Comparing methods with experiment: formation energy

YbCl2 (Pbca)
- calculated, DFT-PBEsol: -2.324 eV/atom
- calculated, rev-vdW-DF2: -2.444 eV/atom
- calculated, DFT-PBE: -2.273 eV/atom
- calculated, DFT-r2SCAN: -2.619 eV/atom
- calculated, RPBE: -2.179 eV/atom
- calculated, DFT (LDA): -2.502 eV/atom
- calculated, PBE0: -2.517 eV/atom
- calculated, MACE-MPA-0 (a learned potential that was trained on PBE), at its own relaxed structure and not DFT's: -2.476 eV/atom
- measured: -800 kJ/mol, or -2.76 eV/atom (formation enthalpy, 298 K)
- measured: -800 kJ/mol, or -2.764 eV/atom (formation enthalpy, 298 K)
- measured: -191.1 kcal/mol, or -2.762 eV/atom (formation enthalpy, 298 K)

Mn3C (Pnma)
- calculated, DFT-r2SCAN: 0.021 eV/atom
- calculated, PET-OMat-S (machine-learned potential): -0.168 eV/atom
- calculated, MACE-MPA-0 (machine-learned potential): -0.159 eV/atom
- calculated, DFT-PBE: -0.06 eV/atom
- calculated, DFT-PBEsol: -0.206 eV/atom
- measured: -3.6 kcal/mol, or -0.039 eV/atom (formation enthalpy, 298 K)
- measured: -15.07 kJ/mol, or -0.039054 eV/atom (formation enthalpy)
- measured: -15.062 kJ/mol, or -0.039027 eV/atom (formation enthalpy, 298 K)

TbFeO3 (Pnma)
- calculated, DFT-r2SCAN: -2.837 eV/atom
- calculated, DFT (LDA): -2.742 eV/atom
- calculated, r2SCAN0: -3.046 eV/atom
- calculated, HSE06+D3: -2.837 eV/atom
- calculated, RPBE: -2.262 eV/atom
- calculated, DFT-PBEsol: -2.49 eV/atom
- calculated, PBE0: -2.786 eV/atom
- calculated, DFT-PBE: -2.415 eV/atom
- measured: -1372 kJ/mol, or -2.845 eV/atom (formation enthalpy, 298.15 K, solid-state electrochemical cells and DSC)
- measured: -1384 kJ/mol, or -2.869 eV/atom (formation enthalpy, compiled experimental thermochemistry)

Li8ZrO6 (R-3)
- calculated, DFT-r2SCAN: -2.382 eV/atom
- calculated, DFT-HSE06: -2.281 eV/atom
- calculated, SevenNet-l3i5+D3(BJ) (machine-learned potential): -2.306 eV/atom
- calculated, DFT-PBEsol: -2.28 eV/atom
- measured: -3564.8 kJ/mol, or -2.4631 eV/atom (formation enthalpy, 298 K)

Ba(BrO3)2 (C2/c)
- calculated, MACE-MPA-0 (machine-learned potential): -0.936 eV/atom
- calculated, DFT-r2SCAN: -0.749 eV/atom
- calculated, DFT-HSE06: -0.659 eV/atom
- calculated, r2SCAN+rVV10: -0.866 eV/atom
- calculated, DFT-PBE: -0.698 eV/atom
- calculated, DFT-PBEsol: -0.834 eV/atom
- calculated, AM05: -0.794 eV/atom
- measured: -752.7 kJ/mol, or -0.8668 eV/atom (formation enthalpy, compiled standard thermochemical table)

monoclinic EuI2
- calculated, r2SCAN+rVV10: -1.852 eV/atom
- calculated, DFT-PBE: -1.618 eV/atom
- measured: -574.6 kJ/mol, or -1.985 eV/atom (formation enthalpy, 298 K, Knudsen effusion)

FeSb2 (Pnnm)
- calculated, SevenNet-l3i5 (machine-learned potential): -0.056 eV/atom
- calculated, DFT-r2SCAN: 0.074 eV/atom
- calculated, DFT-PBE: -0.03 eV/atom
- calculated, SevenNet-0 (machine-learned potential): -0.074 eV/atom
- calculated, r2SCAN+rVV10: 0.058 eV/atom
- calculated, DFT-PBEsol: -0.104 eV/atom
- calculated, PET-OMat-S (machine-learned potential): -0.025 eV/atom
- calculated, DFT (LDA): -0.156 eV/atom
- measured: -15.1 kJ/mol, or -0.0522 eV/atom (formation enthalpy, 298 K)

rock-salt HoN
- calculated, revTPSS: -1.829 eV/atom
- calculated, PBE+D3: -1.867 eV/atom
- calculated, DFT-PBEsol: -1.894 eV/atom
- calculated, DFT-PBE: -1.719 eV/atom
- calculated, DFT-HSE06: -1.845 eV/atom
- calculated, B3LYP: -1.887 eV/atom
- calculated, r2SCAN+D4: -2.106 eV/atom
- calculated, DFT (LDA): -2.091 eV/atom
- measured: -356 kJ/mol, or -1.84 eV/atom (formation enthalpy, rock salt)